Calculated properties

rhombohedral Ni₂ZrSnO₆ in R3, ferromagnetic (0001) sheets with alternating magnetization | sX-LDA | theoretical minimum direct band gap 5.189 eV | maximum spin magnetic moment on a single atom 1.805 μ_B
MgY2O4 in Cmce | HSEsol | theoretical minimum direct band gap 5.618 eV
orthorhombic BaPbTi₂O₆ in Pmm2 | GW (G0W0@PBE) | theoretical minimum direct band gap 4.113 eV
triclinic C₁₀H₆S₂ in P1̄, 1 GPa | GW (G0W0@r2SCAN) | theoretical minimum direct band gap 4.298 eV
monoclinic PNO₂F₆ in C2/m, +1% equibiaxial strain in (001) | B1WC | theoretical minimum direct band gap 5.403 eV
trigonal K₂Li₄UO₆ in P3̄m1 | MN12-SX | theoretical minimum direct band gap 4.442 eV
C5H6N2O5 in P-1 | DD-RSH-CAM | theoretical minimum direct band gap 5.482 eV
orthorhombic In₂PSb in Pmc2₁ | CAM-B3LYP | theoretical minimum direct band gap 2.737 eV
trigonal TiPtS₂Se₂ in P3̄m1 | HSE06 | theoretical minimum direct band gap 0.479 eV
LaAgO2 in P63/mmc, on the lattice of GdAgO2 | HSEsol | theoretical minimum direct band gap 4.117 eV
C10H8N2S2 in P21/c | r2SCAN+D3(BJ) | theoretical minimum direct band gap 3.217 eV
rhombohedral Tl₃SbF₆ in R3 | r2SCAN+rVV10 | theoretical minimum direct band gap 3.844 eV
orthorhombic Cs₄Ca₄AsPSb₂ in Aem2, 3 GPa | HSE06 | theoretical minimum direct band gap 2.474 eV
orthorhombic C₄H₆N₂S₂Ge in Pmmn | optPBE-vdW | theoretical minimum direct band gap 3.512 eV
triclinic C₉H₆FNO₃S in P1̄ | LDA | theoretical minimum direct band gap 2.919 eV
monoclinic As₂STe₂ in P2/m | rev-vdW-DF2 (remark: doubtful: the gap is so narrow that the bands may be crossed or inverted) | theoretical minimum direct band gap 0.144 eV
orthorhombic MgCd₃S₂Se₂ in Fmm2 | WC | theoretical minimum direct band gap 1.096 eV
cubic Tl₆AlGaPtO₈ in F4̄3m | HSE06 | theoretical minimum direct band gap 1.677 eV | hole effective mass mh* harmonically averaged over directions 1.409 m0
rhombohedral Cd₃ZnS₄ in R3̄m, 12 GPa | GW (G0W0@r2SCAN) | theoretical minimum direct band gap 1.085 eV | median photon energy hν for optical transitions 6.014 eV
hexagonal lithium peroxide | AM05 | theoretical minimum direct band gap 2.326 eV [observed: optical gap = 3.0 eV (powder, 295 K, UV/Vis diffuse reflectance)]
B20 ruthenium monosilicide, uniaxially strained by +0.8% along [110] | HSE06 | theoretical minimum direct band gap 0.863 eV | energy relative to the unstrained structure 0.868 meV per atom | axial stress under uniaxial loading (tensile positive) 2.684 GPa [observed: unstrained RuSi (P213): band gap = 0.26 eV (electrical transport)]
orthorhombic strontium indate in Ama2 | HSE06 | theoretical minimum direct band gap 2.809 eV [observed: SrIn2O4 (tunnel structure, Pnma): band gap = 3.6 eV]
orthorhombic Mg₂ZnAs₂ in Ibam | HSE12s | theoretical minimum direct band gap 0.315 eV
rhombohedral Lu₆TeO₁₂ in R3̄, same cell size and shape as Sc₆TeO₁₂ | SOGGA11-X | theoretical minimum direct band gap 7.602 eV